compound; symmetry; system; functional; result; experimental value
KTe; P63/mmc; -; hybrid DFT (HSE06); "calculated Eg^dir 1.50 eV; density ρ 3.24 g/cc; formation energy with respect to competing phases -22 meV per atom"; -
Cs2CrTiCl6; P2/c; -; r2SCAN+U; magnetic moment 0.00 μ_B/atom; -
PbEuSe2; P4/mmm; -; DFT (r2SCAN); cell volume per atom 29.4 Å3/atom; -
sodium hydrosulfide; R3m; -; G₀W₀@r2SCAN, before the exciton; calculated fundamental gap from G0W0 without electron–hole interaction 5.80 eV; -
PdSr2TeO6; P21/c; -; DFT (r2SCAN); enthalpy of formation -1.92 eV/atom; -
Ba(BrO3)2; C2/c; -; DFT-PBE; enthalpy of formation -0.70 eV/atom; formation enthalpy = -752.7 kJ/mol, or -0.8668 eV/atom (compiled standard thermochemical table)
BiBaF6; C2; start: HSE06; G₀W₀@HSE06; "minimum direct G0W0 band gap (HSE06 starting point) 4.23 eV; G0W0 offset of the lowest direct gap above the band gap (HSE06 starting point) 0.13 eV"; -
NaBSe2; C2/m; -; DFT (r2SCAN); bulk modulus K 11 GPa; -
Sc2CO; R-3m; -; DFT (r2SCAN); "density ρ 4.09 g/cc; energy of cohesion 6.75 eV/atom; electronic DOS g(EF) 0.02 per eV per atom"; -
Zn2Eu2P3; C2/m; -; DFT-PBE; "maximum atomic magnetic moment μ_max 6.72 μB; saturation magnetisation μ_0M_s 1.11 T; magnitude of the spin polarization at the Fermi level 61 %; min(E_non-FM) − EFM 6 meV per magnetic atom"; -
Pt2B; Fm-3m; -; DFT (r2SCAN); cell volume per atom 12.9 Å3/atom; -
YSbO2S; P2/c; -; DFT-PBE; "density ρ 4.52 g/cc; formation energy with respect to competing phases 4 meV per atom; energy of cohesion 5.34 eV/atom"; -